DFT results

We ran PET-MAD-S 1.6 (machine-learned potential) on Mg2GeSe4 [Fd-3m, #227] (remark: without LO-TO splitting) and found that its highest phonon wavenumber at q = 0 (without LO–TO splitting) is 319 cm^-1.

We ran PBEsol+D3(BJ) on Al3Si [Pm-3m, #221] and found that its volume per atom is 15.0 Å³/atom.

We ran hybrid DFT (HSE06) on Be2CuInTe4 [I-42m, #121] and found that its electron effective mass is 0.33 mₑ.

When Na2N3Br [P4/mbm, #127] is calculated with DFT (PBEsol) (remark: without LO-TO splitting), the highest phonon wavenumber at q = 0 (without LO–TO splitting) is 2225 cm^-1.

When ordered YZn2Al0.5Ga1.5 [C222, #21] is calculated with optB88-vdW (remark: doubtful: it includes the strain energy of another functional's geometry), the ΔE_f is -0.43 eV per atom.

We ran hybrid DFT (HSE06) on CaLaAuCu [P3m1, #156] and found that its average DOS within approximately ±0.2 eV of the Fermi level is 0.698 states/eV per atom and its Fermi-surface average of v_F is 3.803 10⁵ m/s.

When V2Co [Fmmm, #69] is calculated with PET-OMat-S (machine-learned potential) (remark: doubtful: it relaxed to a cell whose proportions differ from the given one's by over 8%), the incompressibility is 190 GPa.

When BaPdZnAl [R3m, #160] is calculated with DFT (PBEsol), the elastic constant C13 is 19.55 GPa, the elastic constant C33 is 81.00 GPa, the elastic constant C44 is 8.50 GPa, the polarization-averaged intraband plasma energy is 4.968 eV, the basal-plane Drude plasma energy ħω_p is 5.781 eV and the ħω_p,c is 2.684 eV.

When CsBrCl2 [P63/mmc] is calculated with PBEsol+D4 (remark: without LO-TO splitting), the highest phonon wavenumber at q = 0 (without LO–TO splitting) is 306 cm^-1.

We ran DFT (r2SCAN) on ordered Ta4Al0.5Ga0.5Ge [P422, #89] ((001)-plane biaxial strain: +2.4%) (remark: without LO-TO splitting) and found that its highest phonon wavenumber at q = 0 (without LO–TO splitting) is 435 cm^-1.

We ran DFT (r2SCAN) on Pb4SnSTe4 [R-3m, #166] ((10-10)-plane biaxial strain: -1%) and found that its strain energy is 1.565 meV atom⁻¹ and its mean in-plane normal stress in the tension-positive convention is -0.774 GPa.

When Pb2ZnSnTe4 [R-3m, #166] is calculated with DFT (r2SCAN), the volume per atom is 31.2 Å³/atom.

When TiSi (titanium monosilicide) [Cmcm, #63] is calculated with DFT (PBEsol), the ΔE_f is -0.85 eV per atom. In experiments on TiSi (Pnma), the formation enthalpy is -143 kJ/mol (mass spectrometry).

When Zn2ScNO2 [Cmc21, #36] is calculated with DFT (PBEsol), the shear modulus (VRH average) is 36.06 GPa, the VRH Young's modulus is 98.82 GPa, the polycrystalline Poisson's ratio ν (Hill average) is 0.370, the longitudinal wave velocity of the polycrystalline aggregate is 5.922 km s⁻¹ and the aggregate shear-wave velocity V_S is 2.687 km s⁻¹.

We ran DFT (r2SCAN) on ScZr3N4 [Cmmm, #65] and found that its bulk resistivity at room temperature is 16.8 μΩ·cm.

We ran MACE-MPA-0 (machine-learned potential) on MgCa2S3 [Immm, #71] (remark: without LO-TO splitting) and found that its highest phonon wavenumber at q = 0 (without LO–TO splitting) is 259 cm^-1.

We ran hybrid DFT (HSE06) on ordered GaAs0.2Sb0.8 [I-4m2, #119] and found that its calculated minimum vertical band gap is 0.691 eV. In experiments on GaAs0.2Sb0.8 (alloy, F-43m), the band gap is 0.68 eV (polycrystal, 300 K, optical).

We ran PET-OMat-S (machine-learned potential) on TiMoN [P31m, #157] (remark: without LO-TO splitting) and found that its highest phonon wavenumber at q = 0 (without LO–TO splitting) is 591 cm^-1.

We ran DFT (r2SCAN) on W3Ru [Pm-3n] (remark: without LO-TO splitting) and found that its highest phonon wavenumber at q = 0 (without LO–TO splitting) is 251 cm^-1.

We ran DFT-LDA on Al2BPAs2 [P3m1, #156] ((0001)-plane biaxial strain: -1%) and found that its strain energy is 2.095 meV atom⁻¹ and its mean in-plane normal stress in the tension-positive convention is -1.806 GPa.

We ran PET-OMat-S (machine-learned potential) on Ta3W2Mo [P4/mmm] and found that its shear modulus (VRH average) is 64.28 GPa, its VRH Young's modulus is 176.5 GPa, its elastic constant C11 is 341.4 GPa, its elastic constant C12 is 176.0 GPa, its elastic constant C13 is 176.5 GPa and its elastic constant C33 is 343.4 GPa.

When Na3PSe4 (sodium tetraselenophosphate) [Pmn21, #31] is calculated with DFT (PBEsol), the one-third of the trace of the high-frequency dielectric tensor is 4.037 and the static refractive index n(0) averaged over directions is 2.009.

We ran DFT-LDA on Ca4Zn2Ni3Ru [Cm, #8] and found that its average DOS within approximately ±0.4 eV of the Fermi level is 0.632 states/eV per atom.

We ran DFT (r2SCAN) on MnCo2Ga3 [P4/mmm, #123] ((110)-plane biaxial strain: -1.2%) and found that its average DOS within approximately ±0.2 eV of the Fermi level is 0.392 states/eV per atom, its spin polarization P close to the Fermi level is -20.81 %, its maximum site-projected spin moment is 3.249 μ_B, its strain energy is 3.041 meV atom⁻¹ and its mean in-plane normal stress in the tension-positive convention is -3.362 GPa.